Simulation summary

In the lab, CdCN2 (R-3m) shows a volume of 13.10 Å³/atom (diffraction). vdW-DF gives CdCN2 (space group R-3m) a volume of 14 Å³/atom.
optB88-vdW predicts that Y6Al2C (space group Fm-3m) has a volume of 25 Å³/atom.
LDA gives CuIn4 (space group Pm-3m) a volume of 25 Å³/atom.
r²SCAN predicts that SnSi2 (space group C2/m) has a volume of 24 Å³/atom.